Simulation summary

1. SrZnB₂O₅ [#5]: r²SCAN E_form -2.6 eV atom⁻¹
2. Cs₂KZn₃As₃ [#194]: r2SCAN+rVV10 E_form -0.6 eV atom⁻¹
3. PrFeCo₃Si₄ [#139]: r²SCAN E_form -0.5 eV atom⁻¹
4. SrCrO₃ (strontium chromite) [#123]: r²SCAN E_form -2.7 eV atom⁻¹
5. Ta₃V₂Os₃ [#25]: r²SCAN E_form -0.3 eV atom⁻¹
6. γ-TiFeH₂ [#65]: PBE E_form -0.3 eV atom⁻¹
7. HfTaN2 [P63/mmc]: PBE E_form -1.3 eV atom⁻¹
8. GdPt₂Cd₇ [#47]: r²SCAN E_form -0.3 eV atom⁻¹
9. Hf3Pd2 [I4/mmm], no spin: r²SCAN E_form -0.5 eV atom⁻¹
10. LuOCl (lutetium oxychloride) [#164]: r2SCAN+rVV10 E_form -3.5 eV atom⁻¹; vs expt.: LuOCl (R-3m): formation enthalpy -981 kJ/mol (powder, 298 K, oxide melt drop solution calorimetry)
11. TbMg₅ [#191], non-spin-polarized: PBE E_form 0.0 eV atom⁻¹
12. V₂TeCl₂ [#194]: r²SCAN E_form -1.2 eV atom⁻¹
13. U₃ZrSb₅ [#193]: r²SCAN E_form -0.8 eV atom⁻¹
14. ThMn12-type LuFe₁₂: r²SCAN E_form 0.0 eV atom⁻¹
15. MnO (manganese monoxide) [#186]: r2SCAN+U E_form -1.9 eV atom⁻¹; vs expt.: MnO (cubic, Fm-3m): formation enthalpy -385.1 kJ/mol (298 K)
16. RbGd₃O₄F₂ [#11]: HSE06 E_form -3.4 eV atom⁻¹